Calculated properties

monoclinic MgSiO3 [C2/m, #12], +1.5% biaxial strain in the (001) plane; rigid-ion Morse (force field); strain energy E_s: 4.185 meV atom⁻¹; ⟨σ_∥⟩ (tension positive): 4.275 GPa
bcc Fe; WC; total magnetic moment per atom: 2.1 μ_B/atom [measured: saturation moment per atom 2.22 μB (from saturation magnetisation)]
trigonal Co8Nb3Ta [P3m1, #156], no spin; r2SCAN meta-GGA; near-Fermi-level density of states (DOS, window half-width ≈ 0.4 eV): 1.385 states/eV per atom
orthorhombic PdSe2 [Pbca, #61]; DFT-LDA; calculated E_gap: 0.0 eV [measured: band gap 0.5 eV (layered pentagonal, optical transmission and reflection)]
orthorhombic Ir3PtGe2Si2 [Amm2, #38], on the lattice of PtNi3Ge2Si2; DFT (PBEsol); near-Fermi-level density of states (DOS, window half-width ≈ 0.2 eV): 0.603 states/eV per atom
hexagonal CoLiO2 [P6_3mc, #186]; GW (G0W0@PBE); calculated E_gap: 1.9 eV
tetragonal Ag5Cl4Br [I4/mmm, #139]; GFN1-xTB (tight binding); average electron effective mass: 0.72 m0
trigonal TaZr [P-3m1, #164]; PBE+D3(BJ)-ATM+SOC; lowest ω_opt(Γ) (< 0 if imaginary): -94.37 1/cm
thenardite (Na2SO4) [Fddd, #70], +1.5% biaxial strain in the (001) plane; DFT (PBEsol); average electron effective mass: 0.53 m0
SiO2 [P6222]; DFT (PBE); total energy with respect to the C2/c structure: -27.77 meV atom⁻¹
Al [Fm-3m]; PET-OMat-S (machine-learned potential); Voigt–Reuss–Hill shear modulus: 26.87 GPa; Young's modulus E in the Hill approximation: 72.12 GPa; elastic stiffness constant C11: 104.8 GPa; elastic stiffness constant C12: 61.69 GPa; elastic stiffness constant C44: 31.15 GPa [measured: shear modulus 25.5 GPa (293 K, 99.99% purity), Young's modulus 70 GPa (thin rod), C11 108 GPa (fcc), C12 60.7 GPa (fcc, 298 K), C44 28.53 GPa (single crystal, 298 K)]
CoPdGeSi [Pmn21]; DFT-LDA; formation energy: -0.5 eV atom⁻¹
SnGe2SiO8 [P2/m], +1% biaxial strain in the (001) plane; HSE06@PBE; calculated minimum direct band gap: 3.454 eV
beta′-RuNb, -1% uniaxial strain along [110]; DFT (PBEsol) (remark: without LO-TO splitting); top zone-centre optical mode: 165 1/cm
cubic BAs [Fm-3m, #225]; PW91; atomic volume: 13 Å3/atom [measured: BAs (F-43m): volume 13.63 Å³/atom (diffraction)]
trigonal Mn2Zn2SeTe3 [P3m1, #156]; DFT (PBE); formation energy: -0.2 eV atom⁻¹
trigonal GaIn2PAs2 [P3m1, #156], +2% uniaxial strain along [0001]; r2SCAN meta-GGA; strain energy E_s: 3.628 meV atom⁻¹; σ_uniaxial (tensile > 0): 2.280 GPa
monoclinic KNO2 [Cm, #8]; GW (G0W0@PBE); calculated E_gap: 6.8 eV
hexagonal LiCl [P6_3mc, #186], +3% shear strain between [0001] and [11-20]; DFT (PBE); calculated E_gap: 6.0 eV [measured: unstrained LiCl (NaCl structure, Fm-3m): band gap 9.4 eV]
monoclinic TaAl2SbO8 [Cm, #8]; PET-OMat-S (machine-learned potential); bulk modulus: 173 GPa
rhombohedral RhRu [R-3m, #166]; optB88-vdW; calculated E_gap: 0.0 eV
wurtzite MgTe [P6_3mc, #186], +2.4% uniaxial strain along [0001]; MACE-MPA-0 (machine-learned potential); atomic volume: 35 Å3/atom [measured: unstrained MgTe (P63mc): volume 32.42 Å³/atom (diffraction)]
hcp Y [P6_3/mmc, #194], +2.4% biaxial strain in the (0001) plane, other dimensions held; MEAM (force field); lowest ω_opt(Γ) (< 0 if imaginary): 96.84 1/cm
rhombohedral Y2O3 [R-3c, #167], -0.75% biaxial strain in the (0001) plane; DFT (PBEsol) (remark: doubtful); harmonic average of the effective mass of holes over crystal directions: 1.947 m0
monoclinic Hg4Te2SeS [Cm, #8], on the lattice of In4Te2SeS; vdW-DF; average electron effective mass: 0.76 m0
hexagonal Fe2ThH2 [P6/mmm, #191]; DFT (PBEsol); bulk modulus: 144 GPa
rhombohedral Ge7S3Se4 [R3m, #160], R3m order with 43% unlike pairs; MACE-MPA-0 (machine-learned potential); formation energy: -0.2 eV atom⁻¹
orthorhombic RuP2 [Pnnm, #58], on the lattice of RuAs2; PET-MAD-S 1.6 (machine-learned potential); Voigt–Reuss–Hill shear modulus: 115.1 GPa; Young's modulus E in the Hill approximation: 274.6 GPa; VRH Poisson's ratio: 0.193; v_L (polycrystal): 7.531 km/s; shear sound speed (polycrystalline): 4.647 km/s; Debye temperature from elastic constants: 594.4 K
trigonal Al2GaCu2 [P3m1, #156]; DFT (PBE); atomic volume: 15 Å3/atom
C49 HfSi2; vdW-DF; near-Fermi-level density of states (DOS, window half-width ≈ 0.2 eV): 0.295 states/eV per atom
rhombohedral CdRb2SeSO6 [R-3m, #166], R-3m order with 100% unlike pairs; MACE-MPA-0+D3(BJ) (machine-learned potential); atomic volume: 17 Å3/atom
rhombohedral NiClI [R3m, #160], at 4 GPa; DFT-LDA; lowest ω_opt(Γ) (< 0 if imaginary): 125.0 1/cm